DFT results

crystal  symmetry  system  measured  theory  result
Se2 Sn1  I4₁/acd  -  -  r2SCAN+rVV10  net magnetic moment 0.0 μB/atom
Ag1 Ga1 S4 Si1  I4̄  neutral Ga vacancy  -  DFT (r2SCAN)  change of the net moment by a vacancy 1 μB
Ca2 Li3 N4 P1  C2/m  -  -  HSEsol  volume 11 Å³/atom
Sb1 Zr3  P4/mmm  spin polarization neglected  -  DFT (r2SCAN)  volume 23 Å³/atom
D019 Ti₃Al  -  -  bulk modulus = 113 GPa  DFT-PBEsol  bulk modulus 122 GPa
Se2 Y1  P4/nmm  -  -  DFT (r2SCAN)  net magnetic moment 0.0 μB/atom
Ba1 Se2 Si1 Te1 (111)  Pnma  -  -  DFT (r2SCAN)  surface energy 0.3 J/m2
In4 S8 Zr1 (011̄2)  R3m  -  -  r2SCAN+rVV10  surface energy 0.4 J/m2